[MACE-MPA-0 (machine-learned potential)] Ga4Al2P3Sb2As in Cm, #8: atomic volume = 24.1 A^3/atom
[DFT (PBE)] α-silicon nitride (remark: doubtful: it includes the strain energy of another functional's geometry): ΔH_f = -1.20 eV/atom [measured: formation enthalpy -828.7 kJ/mol, or -1.227 eV/atom (powder, 298.15 K, fluorine combustion calorimetry)]